Simulation summary

Ni-Co-Pd compound Ni₂CoPd (P4/mmm, tetragonal)
functional: PET-OMat-S (machine-learned potential)
atomic volume: 12.0 Å^3/atom

Bi-IV (Cmce, orthorhombic)
functional: PBE+D4
atomic volume: 30.9 Å^3/atom
measured: Bi (R-3m): volume = 35.38 Å³/atom (diffraction)